First-principles data

r2SCAN meta-GGA gives ordered AlSe0.5S0.5 in P21/m, monoclinic (on the lattice of Ga2SeS) (remark: doubtful) an electron effective mass of 0.43 electron masses.

GFN1-xTB (tight binding) predicts that TaNb2WSe8 in Imm2, orthorhombic has a volume of 17.7 Å³ per atom.

optPBE-vdW gives In2Ga2PSb3 in P3m1 (-2.4% biaxial strain in the (0001) plane) an energy relative to the unstrained cell of 10.30 meV/atom and a mean in-plane stress, positive in tension of -2.244 GPa.

r2SCAN meta-GGA predicts that VNi2Si in P21/m, monoclinic (at 15 GPa) has a lattice constant a of 4.810 Å, a lattice constant b of 3.681 Å, a lattice constant c of 5.052 Å, a density of 7.571 g/cm³, a mean distance to the nearest neighbour of 2.303 Å and a shortest distance from Ni to its first shell of neighbours of 2.222 Å.

DFT (PBEsol) gives WGeO4 in Pnna, orthorhombic (+1% biaxial strain in the (001) plane) a volume of 13.2 Å³ per atom.

r2SCAN meta-GGA predicts that Cd5ZnSSe5 in P3m1, trigonal (-3% biaxial strain in the (0001) plane) has an electron effective mass of 0.11 electron masses.

r2SCAN meta-GGA predicts that Sn3SiO in Cmcm, orthorhombic has a volume of 20.5 Å³ per atom.

HSE06 hybrid DFT gives Sc8Te3Se9 in C2 (+3% biaxial strain in the (010) plane) a theoretical band gap of 1.26 eV.

r2SCAN meta-GGA predicts that Ca4Mg2As2BiSb in Cm (+0.5% uniaxial strain along [001]) has a longest distance from Bi to its first shell of neighbours of 3.306 Å.

SOGGA predicts that Sc6AsN5 in P31m, trigonal (+1% biaxial strain in the (0001) plane, other dimensions held) has a theoretical smallest direct gap of 1.751 eV.

r²SCAN+rVV10 gives Au7Ge in Fm-3m, cubic a formation energy of 0.08 eV per atom.

r²SCAN+D3(BJ) gives ZrSnS4 in C2/m, monoclinic a theoretical smallest direct gap of 0.896 eV.

mBEEF gives Cd2SiTe4 in I-42m, tetragonal a formation energy of -0.35 eV per atom.

r2SCAN meta-GGA predicts that LiAl2TaO6 in R-3, rhombohedral has a formation energy of -3.05 eV per atom.

MACE-MPA-0 (machine-learned potential) gives BaPbO2 in P4/mmm, tetragonal a volume of 20.1 Å³ per atom.

rVV10 gives VReSe4 in Cm, monoclinic (at 4 GPa) a density of states within about 0.2 eV of the Fermi level of 0.395 states/eV per atom.

r2SCAN meta-GGA gives cubic perovskite KMnCl3 (-3% biaxial strain in the (111) plane, other dimensions held) (remark: doubtful: two programs disagree under PBEsol) an energy relative to the unstrained cell of 12.90 meV/atom.

MEAM (force field) gives Fe5Al3 in Cmmm, orthorhombic (+1.5% uniaxial strain along [001], other dimensions held) an energy relative to the unstrained cell of 1.898 meV/atom and a uniaxial stress, positive in tension of 3.265 GPa.

r²SCAN+D3(BJ) gives Mo4ReS9Te in Cm, monoclinic (-0.8% biaxial strain in the (001) plane) a magnetic moment of 0.04 μB per atom.

SevenNet-l3i5 (machine-learned potential) gives Pb4Cd2Te5Se in C2/m a volume of 32.3 Å³ per atom.

BEEF-vdW predicts that MoO3 in Cmcm (-0.5% uniaxial strain along [010]) (remark: doubtful: it relaxed to a cell whose proportions differ from the given one's by over 8%) has a volume of 14.1 Å³ per atom. As measured, unstrained MoO3 (Pnma) has a volume of 12.69 Å³/atom (diffraction).

PET-OMat-S (machine-learned potential) gives Hg7S5SeTe in R3m a bulk modulus of 44 GPa.

PET-OMat-S (machine-learned potential) gives WCo5 in Amm2, orthorhombic a formation energy of 0.07 eV per atom.

PBEsol+D3(BJ) predicts that KZn4P3 in R-3m, rhombohedral has a formation energy of -0.22 eV per atom.